{"compound": "GeSiCSn", "space_group": "Cm", "method": "PET-MAD-S 1.6 (machine-learned potential)", "volume [Å³/atom]": 18.3}
{"compound": "AlN6Sc5", "space_group": "C2/m", "method": "PET-OMAD-S+D3(BJ) (machine-learned potential)", "volume [Å³/atom]": 10.4}
{"compound": "MoReS3Te", "space_group": "P3m1", "system": "at 1.5 GPa", "method": "PBE+D3(BJ)", "volume [Å³/atom]": 18.5}
{"compound": "Si6TaTiV", "space_group": "P2", "system": "ε_biax = -1% in the (001) plane", "method": "DFT (PBEsol)", "volume [Å³/atom]": 13.3}
{"compound": "BaTe3Ti", "space_group": "P63/mmc", "system": "ε_biax = -1% in the (0001) plane", "method": "PET-MAD-S 1.6 (machine-learned potential)", "volume [Å³/atom]": 31.5}
{"compound": "HgTe3Zn2", "space_group": "P63mc", "method": "Stillinger-Weber (force field)", "volume [Å³/atom]": 30.0}
{"compound": "beta-SnTe", "method": "r2SCAN meta-GGA", "volume [Å³/atom]": 32.3, "observed": "volume = 31.11 Å³/atom (diffraction)"}
{"compound": "C4Cs4CuRh", "space_group": "P-3m1", "system": "ε_biax = +1.5% in the (11-20) plane", "method": "PET-OMat-S (machine-learned potential)", "volume [Å³/atom]": 29.8}
{"compound": "rock-salt SnSb", "space_group": "Fm-3m", "method": "PET-OMat-S (machine-learned potential)", "volume [Å³/atom]": 29.5, "observed": "volume = 28.79 Å³/atom (diffraction)"}
{"compound": "fluorite-type Al2Pt", "space_group": "Fm-3m", "method": "DFT (PBE)", "volume [Å³/atom]": 17.5, "observed": "volume = 17.20 Å³/atom (diffraction)"}
{"compound": "SrMnPbBi", "space_group": "I4/mmm", "method": "MACE-MPA-0 (machine-learned potential)", "remark": "not the ground state", "volume [Å³/atom]": 30.1}
{"compound": "O2Si", "space_group": "P6222", "system": "uniaxially strained by -1% along [0001]", "method": "r2SCAN meta-GGA", "volume [Å³/atom]": 13.6, "observed": "unstrained O2Si (P6222): volume = 13.23 Å³/atom (diffraction)"}
{"compound": "BaPb3", "space_group": "R-3m", "system": "uniaxially strained by +1% along [0001]", "method": "PBE+D3(BJ)", "volume [Å³/atom]": 34.4}
{"compound": "HfW2Mo3N6", "space_group": "P-3m1", "system": "at 6 GPa", "method": "PET-OMat-S (machine-learned potential)", "volume [Å³/atom]": 10.2}
{"compound": "beta-Ge3N4", "space_group": "P63/m", "system": "+0.8% uniaxial strain along [0001]", "method": "DFT (PBE)", "volume [Å³/atom]": 12.8}
{"compound": "4H-SZn", "system": "ε_biax = -1.6% in the (0001) plane", "method": "Stillinger-Weber (force field)", "volume [Å³/atom]": 19.5, "observed": "unstrained SZn (4-layer polytype, P63mc): volume = 19.81 Å³/atom (diffraction)"}
{"compound": "Mo3Ti", "space_group": "R-3m", "method": "r2SCAN meta-GGA", "volume [Å³/atom]": 15.7}
{"compound": "AuFeH6K2", "space_group": "P4/mmm", "method": "AM05", "volume [Å³/atom]": 12.0}
{"compound": "ScCa2BiO6", "space_group": "P4/mmm", "method": "DFT (PBEsol)", "volume [Å³/atom]": 13.7}
{"compound": "AgIrMoW", "space_group": "Pmm2", "method": "DFT (PBE)", "volume [Å³/atom]": 15.6}
{"compound": "MoTi", "space_group": "R-3m", "method": "optB88-vdW", "volume [Å³/atom]": 16.2}
{"compound": "In2GaAs3", "space_group": "P3m1", "method": "DFT (PBEsol)", "volume [Å³/atom]": 26.4}
{"compound": "wurtzite BP", "system": "ε_biax = +2% in the (0001) plane", "method": "DFT (PBE)", "volume [Å³/atom]": 12.2, "observed": "unstrained BP (F-43m): volume = 11.68 Å³/atom (diffraction)"}
{"compound": "Cu2Te2Tl", "space_group": "I4/mmm", "system": "P = 3 GPa", "method": "DFT (PBE)", "volume [Å³/atom]": 23.5}